Simulation summary

PBEsol run on tetragonal Nb3Se2 (space group I4/mmm) finished: phonon contribution to the resistivity at T = 300 K along the best-conducting axis, including spin-orbit effects = 17.28 μΩ cm, anisotropy of the resistivity tensor (largest/smallest eigenvalue) with spin-orbit effects = 10.61, Ziman electron-phonon resistivity at 77 K with SOC = 3.60 μΩ cm, phonon-limited temperature coefficient of resistivity α (300 K, SOC included) = 0.365 % per K, Drude scattering time τ at 300 K (with SOC) = 11.4 fs, PBEsol plasma energy including spin-orbit coupling = 4.16 eV
r²SCAN run on W3Ni2N (space group P4132), (321) surface, no spin finished: surface energy σ = 3.1 J m-2
isotropic Eliashberg theory in r2SCAN run on monoclinic Sc3RuSi3 (space group C2/m), spin-orbit: if heavy finished: T_c from the isotropic Eliashberg equations using r2SCAN with any SOC correction applied = 0.0 K
PBEsol run on monoclinic Zr2SeS2 (space group C2/m) finished: ρ = 5.26 g/cm^3, energy relative to competing phases = 8 meV atom⁻¹, total DOS at the Fermi energy = 0.43 per eV per atom
r2SCAN+rVV10 run on rhombohedral ZrP2Se6 (space group R3) finished: average volume per atom = 27 Å^3/atom
r²SCAN run on tetragonal ordered ZnTe0.5Se0.5 (112) surface (space group P-4m2) finished: IP = 5.6 eV
r2SCAN+DMFT at 600 K with no U on the anions and a fixed double counting, paramagnetic, from the conductivity under 0.5 eV run on filled skutterudite LaFe4Sb12 finished: ħω_p (DMFT, σ(ω) integrated from 0 to 0.5 eV) = 1.84 eV
Boltzmann equation in r2SCAN run on alpha-PbO2-type SnO2 (space group Pbcn) finished: r2SCAN BTE coherent share of κ_lat at 300 K = 0.95 %, κ_L anisotropy (max/min) at 300 K from the r²SCAN phonon BTE = 1.26, smallest principal value of the lattice thermal conductivity tensor at 300 K from the Boltzmann transport equation with r²SCAN = 24.56 W/(m K), r2SCAN BTE mode-averaged phonon linewidth normalized by frequency at 300 K = 0.70 %, avg. lattice thermal conductivity (LTC) at 300 K with the r2SCAN meta-GGA = 27.5 W/(m K); vs expt.: SnO2 (P42/mnm): thermal conductivity 30.2 W/(m K) (ceramic, 310.5 K, 98 wt% SnO2, bulk density 6.56 g/cm3)
r²SCAN run on orthorhombic Sc5Si6 (151) surface (space group Cmmm) finished: E_vac − E_F = 4.1 eV
r2SCAN+rVV10 run on B1 scandium arsenide finished: B_0 = 94 GPa
r2SCAN+rVV10 run on monoclinic Ba2CeAg2S5 (space group C2/m) finished: enthalpy of formation = -1.7 eV atom⁻¹
HSE06, on the structure from r2SCANh run on hexagonal LiTaO2 (space group P63/mmc) finished: ε_∞ (HSE06) = 7.16
r2SCAN+rVV10 run on tetragonal SrNd2Al2O7 (space group I4/mmm) finished: ρ = 6.47 g/cm^3, energy relative to competing phases = -8 meV atom⁻¹
r²SCAN run on tetragonal Y4ZrN5 (space group I4/m) finished: modulus of rigidity (G) = 139 GPa, Young's modulus (Y) = 334 GPa
Boltzmann equation in the hybrid HSE06 run on monoclinic Rb2InGe4As7 (space group Cm), temperature: 300 finished: directionally averaged HSE06 κ_L at 300 K = 1.21 W/(m K), lattice thermal conductivity along the least conductive direction at 300 K (BTE, HSE06) = 0.24 W/(m K), κ_L anisotropy (max/min) at 300 K from the HSE06 phonon BTE = 10.65, HSE06 average phonon linewidth-to-frequency ratio at 300 K = 1.8 %, κ_C/(κ_P + κ_C) at 300 K (phonon BTE, HSE06) = 6.58 %
r²SCAN run on tetragonal YCu4Zn2 (301) surface (space group I4/mmm) finished: surface energy σ = 1.5 J m-2
r2SCAN+rVV10 run on monoclinic RbNa2HoI6 (space group C2) finished: B_0 = 9 GPa
r²SCAN run on tetragonal BaRh2Ge2 (space group I4/mmm) finished: B_0 = 71 GPa
r²SCAN run on orthorhombic titanium oxysulfate (space group Pnma) finished: net magnetization = 0.0 μB per atom
r²SCAN run on hexagonal LuHgIn (space group P-62m) finished: average volume per atom = 24 Å^3/atom
Boltzmann equation in r2SCAN, with Cu's mass set to 197 run on PbCu2O2 (space group C2/c), temperature: 300, mass of: Cu, mass: 197.0 finished: average lattice thermal conductivity at 300 K (BTE, r2SCAN) with the atomic mass of one element changed = 2.46 W/(m K), maximum directional κ_L at 300 K from the r2SCAN phonon Boltzmann transport equation with one element's mass modified = 3.06 W/(m K), smallest principal component of the lattice thermal conductivity tensor at 300 K from the Boltzmann transport equation with r²SCAN and a modified mass for one element = 2.08 W/(m K), r2SCAN-BTE phonon thermal conductivity anisotropy factor (highest/lowest direction) at 300 K after changing the atomic mass of one element = 1.47, direction-averaged κ_L at 300 K without isotope scattering (r2SCAN phonon BTE, modified atomic mass for one element) = 2.48 W/(m K), r²SCAN BTE mode-averaged phonon linewidth normalized by frequency at 300 K with mass substitution on one element = 1.84 %
r2SCAN+U run on monoclinic PbCu6O2(SeO3)2Cl5 (space group C2/m) finished: highest magnetic moment on any atom = 0.69 μ_B, magnetisation μ_0M = 0.00 T, energy by which FM order is favored over the best competing order = -16 meV per magnetic atom
r²SCAN run on orthorhombic CsNa2P (001) surface (space group Pmmn) finished: surface energy σ = 0.3 J m-2
HSE06 run on monoclinic ferrous oxide (space group C2/c) finished: highest magnetic moment on any atom = 3.39 μ_B, magnetisation μ_0M = 0.00 T, energy by which FM order is favored over the best competing order = -47 meV per magnetic atom; vs expt.: FeO (Fm-3m): ordered moment 4.03 μB (for Fe, for the composition Fe₀.₉₉O, at 8 K, by neutron diffraction, on a powder)